Calculated properties

At the r²SCAN+D3(BJ) level, SnMoO₅ in Amm2 (at 10 GPa) shows a computed band-gap energy of 0.00 eV. According to DFT (PBEsol), ZnRuAs₂ in R3m has a computed band-gap energy of 0.00 eV. According to RPBE, a sheet of NbSe2 has a computed band-gap energy of 0.00 eV. At the GW (G₀W₀@PBE) level, rock-salt CsCl (+2% uniaxial strain along [110], other dimensions held) shows a computed band-gap energy of 7.51 eV. In experiments on unstrained CsCl (Pm-3m), the band gap is 8.3 eV. At the PBE0 level, Ge shows a computed band-gap energy of 0.71 eV. According to HSE06 hybrid DFT, In₃GaP₄ in P4̄3m has a computed band-gap energy of 1.70 eV. Experimentally, In0.75Ga0.25P (P63mc) has a band gap of 1.6 eV (nanostructure, 10 K, photoluminescence assigned to band-to-band emission). At the GW (G₀W₀@PBE) level, SiGe in P3m1 shows a computed band-gap energy of 0.95 eV. Measurements on Si0.5Ge0.5 (alloy, amorphous) find an optical gap of 1.43 eV (film, hydrogenated a-Si,Ge:H, about 50 at.% Ge, magnetron sputtered, Tauc plot). According to TPSS, Ge₃Si₅ in P3m1 has a computed band-gap energy of 0.42 eV. At the GFN1-xTB (tight binding) level, Ge₃Si₂ in R3̄m shows a computed band-gap energy of 0.29 eV. Experiment gives Si0.4Ge0.6 (alloy, amorphous) an optical gap of 1.41 eV (film, hydrogenated alloy). According to AM05, Ga₃N₂P in P6₃mc (at 1.5 GPa) has a computed band-gap energy of 0.00 eV. According to DFT-LDA, MgZn₃P₂S in P4/mmm has a computed band-gap energy of 0.00 eV. At the r2SCAN meta-GGA level, BaAl2HfO6 in R32 shows a computed band-gap energy of 3.76 eV. At the r2SCAN meta-GGA level, AlN shows a computed band-gap energy of 4.88 eV. In the lab, it shows a band gap of 6.28 eV. At the HSE06 hybrid DFT level, Sn₂Ge₂S₇Se in P3m1 shows a computed band-gap energy of 0.40 eV. According to DFT (PBEsol), SnGeSb₂Te₅ in Cm (+1% biaxial strain in the (010) plane) has a computed band-gap energy of 0.00 eV. According to LDA (VWN), FePt₂Ni₉ in P4/mmm (+3% biaxial strain in the (110) plane, other dimensions held) has a computed band-gap energy of 0.00 eV.